compound & space group & system & functional & result & observed \\
\hline
Ba1 Fe2 O5 Sc1 & P4/nmm, no. 129 & - & r2SCAN meta-GGA & maximum local spin moment 3.860 μ_B & - \\
ZnS (zinc(II) sulfide) & P6_3mc, no. 186 & +1.6% (0001) biaxial strain & r2SCAN meta-GGA & orientationally averaged effective hole mass (harmonic average) 0.436 mₑ; E_strained − E_unstrained 4.904 meV atom⁻¹; mean in-plane stress σ∥ (positive = tensile) 2.592 GPa & unstrained ZnS (phase not stated): hole mass = 0.57 m_e (weighted average) \\
Al2 Rh1 Ru1 & P2/m, no. 10 & P2/m ordered phase & r2SCAN meta-GGA & crystal density 8.114 g/cm3; avg. NN distance rNN 2.555 Å; lattice parameter a 5.156 Å; cell length b 4.214 Å; c lattice constant 7.290 Å; angle β between the conventional lattice vectors a and c 90.07 ° & - \\
La3TiBi2O9 & Cmmm & - & LAK & computed energy band gap 0.00 eV & - \\
V2WMoS8 & Pmm2 & +1.5% biaxial strain in the (010) plane, other dimensions held & DFT-LDA & E_strained − E_unstrained 5.989 meV atom⁻¹; mean in-plane stress σ∥ (positive = tensile) 3.869 GPa & - \\
Ba2TiSnO6 & P4/mmm & -0.5% biaxial strain in the (001) plane & DFT (PBE) & lattice parameter a 4.099 Å; c lattice constant 8.225 Å; crystal density 6.456 g/cm3; avg. NN distance rNN 2.189 Å; shortest Ti nearest-neighbour distance 1.975 Å; maximum first-shell bond length around titanium 2.049 Å & - \\
Mn5 Si3 & P6_3/mcm, no. 193 & - & r2SCAN meta-GGA & density of states within about 0.4 eV of the Fermi energy 0.947 states/eV per atom & - \\
Heusler MnNi2Sn & Fm-3m & - & DFT (PBEsol) & magnetic moment per atom 0.99 Bohr magnetons per atom & saturation moment per atom = 1 μB (L2_1 Heusler, 3 K, SQUID M(H) extrapolated from 7 T) \\